## MgSc₄PtCu₂ (R-3m, #166)
r2SCAN results
ΔHf: -0.50 eV per atom

## Hf2TiPt2NiAl3 (Amm2)
PBEsol results
ΔHf: -0.86 eV per atom

## MgHf₂Ni₄Al (P-3m1, #164)
LDA results
remark: doubtful: it includes the strain energy of another functional's geometry
ΔHf: -0.50 eV per atom

## Nb3MoAl2C2 (P3m1)
HSE06 results
remark: doubtful: it includes the strain energy of another functional's geometry
ΔHf: -0.55 eV per atom

## ordered CdS₀.₇₅Te₀.₂₅ (Cm, #8)
LDA results
remark: doubtful: it includes the strain energy of another functional's geometry
ΔHf: -0.54 eV per atom

## Zr₆SnBi₂ (P-62m, #189)
r2SCAN results
ΔHf: -0.47 eV per atom

## TiMo5Al2 (P-4m2)
r2SCAN+SOC results
remark: doubtful: it includes the strain energy of another functional's geometry
ΔHf: -0.29 eV per atom

## Ti2GaN (R3m)
PBEsol results
ΔHf: -1.32 eV per atom

## Ti₂TaNi₂Al₅ (P4/mbm, #127)
r2SCAN results
ΔHf: -0.46 eV per atom

## TaTiNb₂Zn₁₂ (I4/mmm, #139)
BEEF-vdW results
remark: doubtful: it includes the strain energy of another functional's geometry
ΔHf: -0.12 eV per atom

## orthorhombic dibarium silicate (Pnma, #62)
SOGGA11 results
remark: doubtful: it includes the strain energy of another functional's geometry
ΔHf: -2.60 eV per atom
expt.: formation enthalpy = -2297 kJ/mol (298 K, calorimetry)

## FeCo₇ (P-6m2, #187)
PET-OMat-S (machine-learned potential) results
ΔHf: 0.02 eV per atom